DFT results

| Formula | Space group | System | experimental value | Functional | Atomic volume [Å3/atom] |
|---|---|---|---|---|---|
| SiS2 (silicon(IV) sulfide) | Pna2_1, No. 33 | +0.75% isotropic strain within the (001) plane | unstrained SiS2 (I-42d): volume 21.34 Å³/atom (diffraction) | HISS | 22.2 |
| CaGeTe2 | P1, No. 1 | - | - | PET-MAD-S 1.6 (machine-learned potential) | 30.8 |
| In2ZnSc3 | P4/mmm, No. 123 | - | - | r²SCAN | 21.0 |
| Mg2CaP2O8 | P-3, No. 147 | - | - | PBEsol | 13.4 |
| Bi2Te2O7 | C2/m, No. 12 | - | - | r²SCAN | 16.8 |
| Ca4TeSeF4 | Cmmm, No. 65 | +2% isotropic strain within the (001) plane | - | r²SCAN | 19.0 |
| Zn3Hg2S2Te3 | R3m, No. 160 | - | - | r²SCAN+rVV10 | 26.9 |
| Nb2TiC2 | Immm, No. 71 | - | - | r²SCAN+SOC | 12.9 |
| IrSF | R3m, No. 160 | - | - | PET-MAD-S 1.6+D3(BJ) (machine-learned potential) | 16.1 |
| Ir7Ti | Fm-3m, No. 225 | +1% isotropic strain within the (001) plane | - | OFR2 | 14.3 |
| ordered In0.5Al0.5Se | I4/mcm, No. 140 | - | - | SCAN+rVV10 | 25.3 |
| SnInNb6 | Pm-3, No. 200 | - | - | PET-MAD-S 1.6 (machine-learned potential) | 18.8 |
| InHg2AgSe3S | Cm, No. 8 | - | - | PBEsol | 27.1 |
| Al4NAs3 | Amm2, No. 38 | +3% isotropic strain within the (010) plane | - | PBEsol | 19.9 |
| Y4AsN3 | Pm-3m, No. 221 | - | - | optB86b-vdW | 17.2 |
| ordered MgSe0.5Te0.5 | R-3m, No. 166 | - | - | PBEsol | 22.9 |
| Mg2Ca2Sr2As3P | Cm, No. 8 | - | - | HSE06 | 26.2 |
| scheelite-type yttrium vanadate | - | uniaxial strain ∥ [001]: -2% | unstrained YVO4 (I41/amd): volume 13.28 Å³/atom (diffraction) | r²SCAN | 11.7 |
| MgCdZn3S5 | R3m | - | - | MACE-MPA-0+D3(BJ) (machine-learned potential) | 21.2 |
| RhZrTa4 | P4/mmm, No. 123 | - | - | TM | 17.8 |
| ordered AlTe0.5Se0.5 | R3m, No. 160 | - | - | r²SCAN+D3(BJ) | 28.0 |
| RuPbTeO6 | P312, No. 149 | +1% isotropic strain within the (0001) plane | - | SevenNet-0 (machine-learned potential) | 14.8 |
| zinc-blende ZnSe | - | - | volume 22.55 Å³/atom (diffraction) | rev-vdW-DF2 | 23.5 |
| Sn2YMg | P4/mmm, No. 123 | - | - | PET-OMat-S (machine-learned potential) | 24.9 |
| SnSi7 | P-43m | - | - | LAK | 22.2 |
| MgYCuAsP | Cm | - | - | PBEsol | 19.3 |
| SnGe3C2 | P3m1 | at 5 GPa | - | HSE06 | 16.2 |
| CuLi3 | Pmm2, No. 25 | - | - | LDA | 13.7 |
| ZrHfLa2O7 | Cm, No. 8 | 5 GPa | - | PET-MAD-S 1.6 (machine-learned potential) | 13.1 |
| GaScIn2N4 | R3m, No. 160 | - | - | LDA | 11.3 |
| ZnAg2SiO4 | I-42m, No. 121 | - | ZnAg2SiO4 (Pc): volume 12.98 Å³/atom (diffraction) | r²SCAN | 12.8 |
| BeGeN2 | I-42d, No. 122 | -0.8% isotropic strain within the (100) plane | - | TM | 9.1 |